crystal; space group; system; measured; functional; remark; result
Ti3NiSi4; Pm, No. 6; -0.75% uniaxial strain along [001]; -; MACE-MPA-0 (machine-learned potential); -; "energy difference ΔE with respect to the unstrained lattice 0.236 meV per atom; σ_uniaxial (tensile > 0) -0.713 GPa"
ZrTi6N7; C2/m, No. 12; -; -; DFT-PBEsol; -; ΔE_f -1.9 eV/atom
Pt3CoGeSi3; Pm, No. 6; -1.5% biaxial strain in the (001) plane; -; DFT (r2SCAN); -; "longest Si–neighbour distance in the first coordination sphere 2.736 Å; strain along the (001) plane normal 1.458 %"
orthorhombic PdSn; -; -; a = 6.13, b = 3.87, c = 6.32 Å (diffraction, on the paper's own axes); DFT (r2SCAN); -; "D_calc 9.579 g/cc; avg. NN distance r_NN 2.665 Å; a 6.102 Å; unit-cell edge length b 3.940 Å; c 6.493 Å; ⟨d⟩ from the Sn site to its 8 NNs 2.876 Å"
InGa2AlO6; Cm, No. 8; -; -; MACE-MPA-0 (machine-learned potential); -; lowest ω_opt(Γ) (< 0 if imaginary) 88.20 cm⁻¹
LaScO3; P3m1; -; LaScO3 (Pnma): band gap 6.0 eV (onset of optical conductivity); PBE0; -; calculated lowest direct bandgap 6.177 eV
WZ InP; -; -; InP (F-43m): volume 25.03 Å³/atom (diffraction); DFT-PBE; -; mean atomic volume 26 Å³/atom
BiInO3; Pnma, No. 62; +3% biaxial strain in the (001) plane; unstrained BiInO3 (Pnma): volume 13.99 Å³/atom (diffraction); DFT-PBE; -; mean atomic volume 15 Å³/atom
CoPtGeSi; P2_1, No. 4; +1.2% uniaxial strain along [100]; -; DFT-PBE; -; "a 4.937 Å; unit-cell edge length b 4.576 Å; c 4.991 Å; D_calc 10.63 g/cc; avg. NN distance r_NN 2.389 Å; distance from platinum to the closest atom in its first coordination shell 2.377 Å"
MnFe2CoB2; Cm, No. 8; +1.6% biaxial strain in the (001) plane; -; DFT-PBE; -; "longest B–neighbour distance in the first coordination sphere 2.173 Å; strain along the (001) plane normal -1.038 %"
ordered CaTe0.5Se0.5; P4mm, No. 99; P4mm order with 50% unlike pairs; -; DFT-PBEsol; -; mean atomic volume 28 Å³/atom
AgAl3; C2/m; -0.8% biaxial strain in the (001) plane; -; SevenNet-l3i5 (machine-learned potential); -; "energy difference ΔE with respect to the unstrained lattice 0.327 meV per atom; average of the two in-plane principal stresses (tension taken as positive) -0.387 GPa"
ordered Ge0.75Si0.25O2; Cc, No. 9; -; -; DFT-PBE; -; configurational energy (P2/m ordering taken as zero) -2.154 meV per atom
Sr2PdO3; Immm, No. 71; -0.75% biaxial strain in the (100) plane; -; DFT-PBE; -; "energy difference ΔE with respect to the unstrained lattice 1.646 meV per atom; average of the two in-plane principal stresses (tension taken as positive) -2.137 GPa"
Zn6SeS2Te3; P31m; -1.6% biaxial strain in the (0001) plane; -; DFT-PBEsol; without LO-TO splitting; highest-frequency Γ mode without LO–TO splitting 307 cm⁻¹
Li2MgPb; P6_3/mmc, No. 194; -; -; MACE-MPA-0 (machine-learned potential); -; bulk modulus B 29 GPa
BaBeTe2; P3m1, No. 156; -; -; DFT-PBEsol; -; electron effective mass 0.20 m_0
HfTa2NbC4; Cm; -; -; PET-MAD-S 1.6 (machine-learned potential); -; mean atomic volume 11 Å³/atom
NiCu3; C2/m; +0.75% biaxial strain in the (001) plane; -; DFT-PBE; -; density of states N(E) averaged over approximately E_F ± 0.2 eV 0.519 states/eV per atom
BaH2; Pnma; +2.4% uniaxial strain along [100], other dimensions held; -; DFT-PBEsol; -; "avg. NN distance r_NN 2.638 Å; distance from barium to the closest atom in its first coordination shell 2.564 Å; longest Ba–neighbour distance in the first coordination sphere 2.952 Å"
Hf2Ti3Mo3N8; Pm; at 10 GPa; -; DFT-PBE; -; "a 6.026 Å; unit-cell edge length b 3.020 Å; c 8.897 Å; D_calc 9.235 g/cc; avg. NN distance r_NN 2.091 Å; distance from nitrogen to the closest atom in its first coordination shell 2.047 Å"
CdInAlO4; R3m; +1.5% biaxial strain in the (0001) plane, other dimensions held; -; DFT-PBEsol; -; "energy difference ΔE with respect to the unstrained lattice 5.108 meV per atom; average of the two in-plane principal stresses (tension taken as positive) 4.667 GPa"
NiBrI; R3m, No. 160; -; -; DFT-PBE; -; electron effective mass 2.10 m_0
MgTiO3; R-3c, No. 167; at 6 GPa; MgTiO3 (hexagonal, R-3) at ambient pressure: density 3.91 g/cm³; DFT-PBEsol; -; "a 5.137 Å; c 12.99 Å; D_calc 4.033 g/cc; avg. NN distance r_NN 1.939 Å; distance from magnesium to the closest atom in its first coordination shell 1.962 Å; longest Mg–neighbour distance in the first coordination sphere 1.962 Å"
MnI2; C2/m, No. 12; +0.8% uniaxial strain along [010]; -; rev-vdW-DF2; -; mean atomic volume 33 Å³/atom
ordered Hf0.25Zr0.75O2; P-4m2, No. 115; -3% uniaxial strain along [110]; -; DFT-PBEsol; -; mean atomic volume 11 Å³/atom
ordered Cd0.5Hg0.5Te; P3m1, No. 156; +1% biaxial strain in the (0001) plane; -; Stillinger-Weber (force field); -; "energy difference ΔE with respect to the unstrained lattice 1.566 meV per atom; average of the two in-plane principal stresses (tension taken as positive) 0.741 GPa"
CoPd2Ni3; C2, No. 5; -1% uniaxial strain along [001]; -; MACE-MPA-0 (machine-learned potential); -; "energy difference ΔE with respect to the unstrained lattice 0.676 meV per atom; σ_uniaxial (tensile > 0) -1.679 GPa"
ordered Sb2S1.5Te1.5; C2/m, No. 12; -; -; PBE+D3(BJ); -; lowest ω_opt(Γ) (< 0 if imaginary) -31.75 cm⁻¹
ordered MgS0.5Se0.5; R-3m, No. 166; -2.4% biaxial strain in the (11-20) plane; -; PET-OMat-S (machine-learned potential); without LO-TO splitting; highest-frequency Γ mode without LO–TO splitting 346 cm⁻¹
TiTaAl4; Imma, No. 74; +1.6% biaxial strain in the (100) plane; -; DFT-PBEsol; -; mean atomic volume 16 Å³/atom
Ag3SBr; R3, No. 146; -; -; rSCAN; -; electron effective mass 0.22 m_0